Within rigid-ion Morse (force field), ordered Mg₀.₅Zn₀.₅O (space group Ama2) is found to have a mean atomic volume of 12.4 Å^3/atom.
Within PET-OMAD-S (machine-learned potential), a neutral Al vacancy (VAl) (site 3 of 4) in AlIr (space group P3m1) (32-atom supercell at -3% equibiaxial strain parallel to (0001), Al-rich growth conditions) is found to have a formation energy of 1.58 eV.
Within r²SCAN, lithium aluminum disulfide (space group P3m1) is found to have a calculated bandgap of 2.12 eV.
Within GGA-PBE, ordered Hf₀.₅Zr₀.₅As₂ (space group Pmn2₁) is found to have an electronic density of states near the Fermi level (within about 0.4 eV) of 0.169 states/eV per atom.
A (100) film of Ti2SiGe (about 7 Å thick (on the ordered crystal's own axes), with Pt for the outermost Ti) was studied in r²SCAN, where its vacuum work function equals 5.05 eV.
A freestanding sheet of BiSbSeTe₂ (space group C2/m) (2L) was studied in HSE06@PBE, where its ionization energy equals 4.99 eV.
Within GGA-PBEsol, a neutral Hf vacancy (VHf) (next to 3 C and 3 N) in CHf₂N₂Zr (space group P3m1) (24 atoms per supercell) is found to have an average outward movement of the atoms coordinating the defect site of 0.097 angstrom and a maximum host-atom displacement of 0.120 angstrom.
A Ge substitutional on Sb (GeSb) in ordered Ga₀.₅Al₀.₅As₀.₅Sb₀.₅ (space group Pmm2) (-3% biaxial strain in the (001) plane ({001} in the parent tetragonal cell), 1/8 doping) was studied in GGA-PBE, where its unit-cell edge length a equals 4.103 angstrom, its b equals 4.110 angstrom, its lattice parameter c equals 6.109 angstrom, its mean distance between the dopant and its 4 nearest neighbours equals 2.453 angstrom and its relative change in volume per atom equals -0.557 %.
Within GGA-PBE, a neutral O vacancy in Hf5N5O2 (space group C2/m) (36-atom cell, from the pure elements) is found to have a formation energy of 6.04 eV.
Within GGA-PBE, a (112̄0)-oriented surface of ordered GaP₀.₅Sb₀.₅ (space group P3m1) (d_slab = 4.1 Å) is found to have an ionization energy of 5.32 eV.
Within GGA-PBE, a neutral W vacancy (site 2 of 2) in W3Mo2N5 (space group P-6m2) (40-atom cell) is found to have an electronic density of states near the Fermi level (within about 0.4 eV) of 0.462 states/eV per atom.
hexagonal close-packed aluminum was studied in PW91 (remark: doubtful), where its electronic density of states near the Fermi level (within about 0.4 eV) equals 0.480 states/eV per atom.
The (010) surface of InGa4P5 (space group Cm) (5.8 Å film) was studied in optB88-vdW, where its ionization energy equals 5.59 eV.
Experiment gives TaTe4 (P4/mcc) a band gap of 0 eV (metallic, no gap). tantalum tetratelluride (space group P4/mcc) was studied in HSE, where its calculated bandgap equals 0.00 eV.
Within rev-vdW-DF2, a neutral As interstitial in Ga3PAs2 (space group P3m1) (36-atom cell, from the pure elements) (remark: doubtful: it includes the strain energy of another functional's geometry) is found to have a formation energy of 2.91 eV.
Within HSE, a freestanding sheet of boron nitride (space group P6̄m2) (4L) (remark: doubtful) is found to have an ionization energy of 6.58 eV.
A (010)-oriented surface of C₂HfNb (space group Pmmn) (d_slab = 6.9 Å) was studied in SevenNet-l3i5 (machine-learned potential), where its surface energy equals 1.96 J/m^2.
A (100)-oriented surface of As₂CaPd₂ (space group I4/mmm) (d_slab = 8.6 Å) was studied in GGA-PBEsol, where its surface energy equals 0.91 J/m^2.
A freestanding sheet of cobalt chloride (space group P3̄m1) (3L) was studied in LDA (VWN)+U, where its maximum local spin moment equals 2.664 μB.
In experiments on undoped GeO2 (hexagonal, quartz type, P3121), the band gap is 6.6 eV. Within PBE0@PBE, a neutral Ge vacancy (VGe) in quartz-type germanium dioxide (27 atoms per supercell) (remark: doubtful) is found to have a calculated largest energy gap near the Fermi level of 1.507 eV.
In the lab, bulk Fe (Im-3m) shows a band gap of 0 eV (a metal, no gap). Within MS2, a (112̄0)-oriented surface of hcp iron (space group P6₃/mmc) (d_slab = 7.3 Å) (remark: doubtful) is found to have a calculated bandgap of 0.00 eV.
In the lab, Cu (Fm-3m) shows a density of 8960 kg/m³ (at STP). Within GGA-PBEsol, hcp copper is found to have a unit-cell edge length a of 2.516 angstrom, a lattice parameter c of 4.112 angstrom, a mass density of 9.363 g/cm3, an average distance from each atom to its closest neighbor of 2.516 angstrom and a smallest interatomic separation of 2.516 angstrom.
Within DFT-LDA, GeSc₂SeTe₃ (space group Imm2) (remark: doubtful: it includes the strain energy of another functional's geometry) is found to have a ΔHf of -0.90 eV per atom.
A neutral Hf vacancy (VHf) in alpha-NaFeO2-type HfN₂Sr (28 atoms per supercell) was studied in GGA-PBEsol, where its average outward movement of the atoms coordinating the defect site equals 0.292 angstrom and its maximum host-atom displacement equals 0.303 angstrom.